Calculated properties

According to PBE, a two-dimensional structure of NiSBr has a theoretical band gap of 0.00 eV.

According to PBEsol+D3(BJ), Ga4SbP3As2 (space group Cm) (+2% biaxial strain in the (001) plane) (remark: doubtful: the gap is so narrow that the bands may be crossed or inverted) has a theoretical band gap of 0.09 eV.

According to HSE06, anatase titanium dioxide (+3% equibiaxial strain in (100), other strain components zero) has a theoretical band gap of 3.61 eV. Experimentally, unstrained TiO2 (anatase, I41/amd) has a band gap of 3.2 eV (bulk).

At the HSE06@PBE level, a sheet of Ga4N3Cl3 (+2% uniaxial strain along a shortest lattice vector, other dimensions held) shows a theoretical band gap of 3.55 eV.

At the PBEsol level, MgCdHgS3 (space group P3m1) shows a theoretical band gap of 0.69 eV.

According to HSE06, K3PCl6 (space group Fm-3m) has a theoretical band gap of 3.85 eV.

According to HSE06, a two-dimensional structure of Bi2Sc2SeTe5 has a theoretical band gap of 1.50 eV.

At the HSE06 level, InGaNAs (space group Pmm2) shows a theoretical band gap of 0.00 eV.

At the PBEsol+D3(BJ) level, In2AlPAs2 (space group Imm2) shows a theoretical band gap of 0.68 eV.

At the HSE06 level, a sheet of CuTe2Br shows a theoretical band gap of 1.89 eV.

At the vdW-DF2 level, Mo2Se3Te (space group Imm2) ((010)-plane biaxial strain: -0.75%) shows a theoretical band gap of 0.73 eV. As measured, Mo2Se3Te (alloy, P63/mmc) has an optical gap of 1.42 eV (1 layer, photoluminescence peak).

According to HSE06, ScTaO4 (scandium tantalate) (space group C2/c) has a theoretical band gap of 5.33 eV.

At the HSE06@PBE level, GaAl2BP4 (space group Pm) (+1% biaxial strain in the (001) plane) shows a theoretical band gap of 1.61 eV.

According to r²SCAN+SOC, antiperovskite Sr3NBi has a theoretical band gap of 0.38 eV. When it is measured, the band gap is 0.89 eV (powder, diffuse reflectance).

According to rev-vdW-DF2, Mo4STe7 (space group P3m1) (under +0.75% shear between [1-100] and [11-20]) has a theoretical band gap of 0.00 eV.

At the PBE+D3(BJ) level, the indium aluminum oxide InAlO3 (space group P63/mmc) shows a theoretical band gap of 2.16 eV.

According to vdW-DF-cx, the Li-Ag-In compound Li2AgIn (space group F-43m) has a theoretical band gap of 0.00 eV.

At the PBEsol level, HfS2 (hafnium disulfide) (space group Fd-3m) (+2% equibiaxial strain in (111), other strain components zero) shows a theoretical band gap of 0.59 eV. When unstrained HfS2 (CdI2-type layered hexagonal, P-3m1) is measured, the band gap is 2.01 eV (single crystal, 300 K, optical absorption).

At the HSE06@PBE level, Zr2GeSiO8 (space group R3m) (at a pressure of 6 GPa) shows a theoretical band gap of 6.36 eV.

At the HSEsol level, a sheet of HfZrSnSe6 shows a theoretical band gap of 0.70 eV.

According to HSE06@PBE, In3GaTe2Se2 (space group P3m1) ((0001)-plane biaxial strain: +0.5%) has a theoretical band gap of 0.69 eV.

At the PBE level, the tungsten molybdenum oxide W2MoO9 (space group P4/mmm) (at a pressure of 1.5 GPa) shows a theoretical band gap of 0.00 eV.

At the HSE06@PBE level, HfGe3O8 (space group Cmmm) shows a theoretical band gap of 3.75 eV.

According to PBEsol, beta-pyrochlore CsOs2O6 ((001)-plane biaxial strain: -1.5%) has a theoretical band gap of 0.00 eV. In experiments on unstrained CsOs2O6 (β-pyrochlore, Fd-3m), the band gap is 0 eV (a metal, no gap).